Computed values

Compound  Space group  Theory  Θ_D [K]  experiment
ferroelectric LiTaO3  -  HSEsol  545  Debye temperature = 452 K (diffraction, tantalum-rich crystal, X-ray Debye-Waller factor)
Laves phase CsBi2  -  hybrid DFT (HSE06)  116  Debye temperature = 123 K (single crystal, calorimetric, low-temperature specific heat)
PbFCl-type BaClF  -  HSE06+D3  253  -
monoclinic GaTe  C2/m, #12  r²SCAN0  152  Debye temperature = 158 K (monoclinic)
orthorhombic CaMgSi  Pnma, #62  B3LYP  496  -
chalcopyrite CuGaSe2  -  r²SCAN0  290  Debye temperature = 275 K (chalcopyrite)
tetragonal SrAuSi3  I4mm, #107  hybrid DFT (HSE06)  336  Debye temperature = 410 K (polycrystal, calorimetric, low-temperature specific heat)
spinel CdCr2Se4  Fd-3m, #227  r²SCANh  271  Debye temperature = 237 K (polycrystal, calorimetric, low-temperature heat capacity)